Computed values

Calculations on the ordered CoGa0.5Al0.5 (110) surface (P4/mmm, No. 123) (6.1-Å-thick slab) with GGA-PBE yield a vacuum work function of 4.80 eV. With r²SCAN, we obtain for the TiP-type HfAs (11-20) surface (9.4-Å-thick slab) a vacuum work function of 3.93 eV. With PW91, we obtain for the Ru2CoCu (110) surface (Pmmm, No. 47) (4.2-Å-thick slab) (remark: doubtful) a vacuum work function of 5.10 eV. Calculations on a 2D slab of CdI2-type iron(II) bromide (P-3m1, No. 164) (2L) with rev-vdW-DF2 yield a vacuum work function of 5.42 eV. Calculations on a slab model of the (11-20) surface of TaN (tantalum nitride) (thickness of about 7 Å, with substitution of the outermost Ta by Nb) with RPBE yield a vacuum work function of 3.87 eV. With r2SCAN+rVV10, we obtain for a sheet of MoReSe4 (Cm) (2 layers) a vacuum work function of 4.36 eV. With GGA-PBE, we obtain for the ordered W0.5Mo0.5Si2 (001) surface (I4_1/amd, No. 141) (3.9-Å-thick slab) a vacuum work function of 4.54 eV. With GGA-PBE, we obtain for the (10-11) surface of IrTe2 (P-3m1) (8.6 Å film) a vacuum work function of 4.85 eV. Measurements on IrTe2 (P-3m1) find a work function of 5.3 eV (single crystal, (001) face, 298 K, photoemission secondary-electron edge).